DFT results

r2SCAN run on Ta2Zr3HfN6 (Cm), O_N (next to 2 Hf, 2 Ta and 2 Zr), substitution level 1/18 finished: a = 12.30 Å, b-axis lattice constant = 3.090 Å, cell length c = 7.699 Å, average distance from the dopant site to its 6 nearest neighbors = 2.297 Å, atomic volume change ΔΩ/Ω0 = 0.140 %
HSEsol run on Cr5V4(100) (I4/mmm), film thickness 8.6 Å finished: DOS within ~0.2 eV of EF = 0.676 states/eV per atom
PBEsol run on Au5AgTi4 (Cmmm) finished: DOS within ~0.4 eV of EF = 0.988 states/eV per atom
SOGGA run on Ga3In4Te6Se (P-1) finished: ΔEf = -0.26 eV/atom
PET-OMAD-S (machine-learned potential) run on MgPb7Se7S (Cm) finished: compression modulus = 48 GPa
PBEsol run on SnIn5As3Te (P1) finished: volume = 31.1 Å³ per atom
PBEsol run on InAl3Rh2Ir2Fe4Hf4 (Fmm2) finished: ΔEf = -0.65 eV/atom
r2SCAN run on AlPd4YMg2 (R-3m) finished: volume = 16.9 Å³ per atom
PBEsol+DMFT run on Pd2NiCo3Fe2 (P-1) finished: largest screened d-shell local moment in the paramagnetic phase = 2.231 μ_B, max. instantaneous d moment = 2.605 μ_B
r2SCAN run on SnY2C (P6_3/mmc) finished: volume = 22.5 Å³ per atom
BEEF-vdW run on W4MoC5 (P-6m2), Ta substituting for W (site 1 of 2), 1 in 16 finished: DOS within ~0.4 eV of EF = 0.210 states/eV per atom
HSE06 run on SnZrS3Se (C2/m) finished: calculated largest gap near EF = 0.753 eV, calculated E_LUMO − E_HOMO = 0.753 eV
PBEsol run on Ga2In2La3 (C2/m) finished: calculated band gap Eg = 0.00 eV
HSE06+D3(BJ) run on ZrSnSe4 (Cmc21), sheet, 2 layers finished: valence band maximum below the vacuum level = 5.24 eV
MACE-MPA-0 (machine-learned potential) run on La2CaO2 (I4/mmm) (remark: doubtful: it relaxed to a cell whose proportions differ from the given one's by over 8%) finished: volume = 28.9 Å³ per atom
PBEsol+DMFT run on CoGa4Al (I4/mcm) finished: largest screened d-shell local moment in the paramagnetic phase = 0.081 μ_B, max. instantaneous d moment = 1.349 μ_B
LDA run on LaPSe (Pnma), V_La (q = 0), 24-atom host supercell, chemical potentials taken from the elemental phases (remark: doubtful: it includes the strain energy of another functional's geometry) finished: E_form = 7.19 eV
r2SCAN run on MnLaOTe2 (C2/m) (remark: not the ground state; doubtful: the average over energy may be far from the value at the Fermi level itself, and can even change the other way) finished: spin polarization around the Fermi energy = 70.26 %
HISS+SOC run on SnCd2O4(100) (C2/m), film thickness 10.0 Å (remark: doubtful: it includes the strain energy of another functional's geometry) finished: γ_surf = 0.64 J m⁻²
HSE06 run on FeIr2Ni8 (C2/m), (110) surface, 3.4 Å film finished: magnetization M = 1.20 Bohr magnetons per atom
r2SCAN run on Mg4Au2Ag3 (P-3m1), Cd substituting for Ag (14-fold site), 1 in 12 (remark: doubtful) finished: DOS within ~0.4 eV of EF = 0.250 states/eV per atom
optB88-vdW run on GeSSe (Pmm2) (remark: doubtful: it relaxed to a cell whose proportions differ from the given one's by over 8%) finished: volume = 25.3 Å³ per atom
PET-MAD-S 1.6 (machine-learned potential) run on Mg2NF (Fd-3m) finished: volume = 10.9 Å³ per atom; vs lab value: Mg2NF (I41/amd): volume = 11.00 Å³/atom (diffraction)
PBEsol run on ordered In3Se1.5S2.5 (R3m), P_S (site 1 of 3), substitution level 1/10 finished: ΔE_sub = 0.38 eV